First-principles data

We ran revM06 on Na2YAuI5Br in No. 1 and found that its calculated band gap is 5.26 eV.

When mercury oxide (HgO) in No. 87 (on the lattice of CdO) is calculated with HSE06, the calculated band gap is 1.91 eV. In the lab, unstrained HgO (Pnma) shows a band gap of 2.21 eV (300 K).

When the Sc-Ir-Co compound ScIrCo4 in No. 216 is calculated with PBEsol+DMFT, the calculated band gap is 0.00 eV.

We ran r2SCAN-L on LiCu2SbS4 in I-42m (on the lattice of LiCu2BiS4) and found that its calculated band gap is 0.16 eV.

We ran HSE06 on Cd2Mg2S3Se in Pmm2 (at 3 GPa) and found that its calculated band gap is 2.99 eV.

When beta-TeO3 (-4.5% biaxial strain in the (11-20) plane, other dimensions held) is calculated with evGW0@PBEsol, the calculated band gap is 4.10 eV. In experiments on unstrained TeO3 (VF3-type rhombohedral (phase I, beta-TeO3), R-3c), the band gap is 3.25 eV (powder).

We ran PBEsol+D3 on Sr2AsCl in No. 166 (+2% biaxial strain in the (0001) plane) and found that its calculated band gap is 1.50 eV.

We ran CAM-B3LYP on PbRuTeO6 in No. 149 (at 10 GPa) and found that its calculated band gap is 4.83 eV.

When Si5C3 in No. 160 (+2% uniaxial strain along [0001]) is calculated with rMS-RPBEl, the calculated band gap is 0.00 eV.

We ran HLE17 on B4PAsSb2 in Pmm2 and found that its calculated band gap is 0.89 eV.

When TaNb3As2P2 in Cm (-1.2% biaxial strain in the (001) plane) is calculated with HSE03+SOC, the calculated band gap is 0.00 eV.

We ran optB88-vdW on strontium cadmium oxide (Sr2CdO3) in No. 164 and found that its calculated band gap is 2.12 eV.

We ran SG4 on barium magnesium germanide (BaMgGe) in No. 129 and found that its calculated band gap is 0.00 eV.

We ran PBEsol+DMFT on barium nickel germanide (Ba2NiGe) in No. 160 (on the lattice of Ba2PdGe) and found that its calculated band gap is 0.00 eV.

When chalcopyrite MgGeP2 is calculated with HSE12, the calculated band gap is 2.34 eV. Experimentally, MgGeP2 (sphalerite, F-43m) has a band gap of 2.0 eV.

When barium aluminum telluride (BaAl2Te4) in No. 66 is calculated with vdW-DF2, the calculated band gap is 1.63 eV.

We ran M06-SX on platinum nickel selenide (PtNiSe4) in No. 10 (on the lattice of PtNiS4) and found that its calculated band gap is 0.00 eV.

We ran HSE06+D3(BJ) on NbMo3Se8 in P-6m2 and found that its calculated band gap is 0.00 eV.

When CaAg2GeS4 in No. 23 (-0.75% uniaxial strain along [100]) is calculated with DD-RSH-CAM, the calculated band gap is 1.84 eV.

We ran DD-r2SCANH+SOC on LuHfSbO6 in No. 149 and found that its calculated band gap is 6.20 eV.

When strontium bismuth iodide (Sr2BiI) in No. 166 (on the lattice of Ca2BiI) is calculated with GW (G₀W₀@r2SCAN), the calculated band gap is 1.40 eV.

We ran HSE06 on mercury zinc sulfide (Hg3Zn2S5) in No. 160 and found that its calculated band gap is 1.01 eV.

When indium telluride (InTe) in No. 160 is calculated with DD-r2SCANH, the calculated band gap is 1.20 eV. Experimentally, InTe (I4/mcm) has a band gap of 0.22 eV (polycrystal, optical absorption).

We ran r2SCANh on ScLiSSe in No. 160 and found that its calculated band gap is 2.46 eV.